Simulation summary

compound; symmetry; case; functional; remark; result; measured
GeS; R3m; (11-20) surface, 11.3 Å film; PBE; doubtful: the cells may differ in a second way, such as a distortion that only some of them made, so their differences needn't come from the stated change; calculated minimum direct energy gap 1.189 eV; bulk GeS (Pnma): smallest direct gap 1.6 eV (single crystal, room-temperature absorption)
InGaAl2N4(100) surface; I-4; 11.3 Å thick; r²SCAN+D3(BJ); -; calculated band gap 0.63 eV; -
Si3GeSn2; P3m1; neutral missing Ge atom, simulation box of 24 atoms; PBE; doubtful; N(E) within ~0.4 eV of EF 0.295 states/eV per atom; -
Hf2ZrS5Te; P3m1; -; LDA; doubtful; N(E) within ~0.4 eV of EF 0.152 states/eV per atom; -
BeBr2; P3121; neutral Br interstitial, 27-atom cell; PBEsol0; -; "calculated widest gap in the density of states around EF 3.534 eV; calculated energy gap between occupied and unoccupied states 2.428 eV; net spin magnetisation per cell 1 Bohr magnetons; maximum site-projected spin moment 0.366 Bohr magnetons"; -
FePt2Ni; P4/mmm; Pd substituting for Ni, 1 in 8; LDA; not the ground state; "a 3.787 angstrom; unit-cell edge length c 3.618 angstrom; average distance from the impurity site to the 12 nearest atoms 2.676 angstrom; ΔV_atom/V_atom 1.045 %"; -
In5GaAs2P4; P1; -; AM05; -; directionally averaged hole effective mass (harmonic mean) 0.096 m0; -
B2 CuPd; Pm-3m; Cu-site Ag, on 1 of 16 sublattice sites; MACE-MPA-0 (machine-learned potential); -; substitutional energy 0.50 eV; -
KF; Fm-3m; (001) surface, 16.0 Å film; WC; -; E_vac − E_CBM 0.68 eV; -
CdZnO2; P3m1; (11-20) surface, 6.9 Å film; PBE; -; E_vac − E_CBM 4.90 eV; -
yttrium monoaluminate; R32; -; MACE-MPA-0+D3(BJ) (machine-learned potential); -; bulk elastic modulus 181 GPa; YAlO3 (Pnma): bulk modulus 192 GPa
W2MoN3; P3m1; neutral missing N atom (site 5 of 6), simulation box of 48 atoms; r2SCAN; -; N(E) within ~0.4 eV of EF 0.660 states/eV per atom; -
In2GaAlN4(010) surface; Cm; 8.4 Å thick; PBE; -; calculated minimum direct energy gap 0.869 eV; -
Sc4AlInN6; Cmmm; -; PBE+rVV10L; -; volume per atom 11.3 A^3/atom; -
HgAlInSe4; C2; -; HSE06@PBE; -; calculated band gap 1.76 eV; -
niobium(IV) carbide(0001) surface; P63/mmc; 4.4 Å thick; PBE; -; work function 3.51 eV; NbC (Fm-3m): work function 4.02 eV (298 K)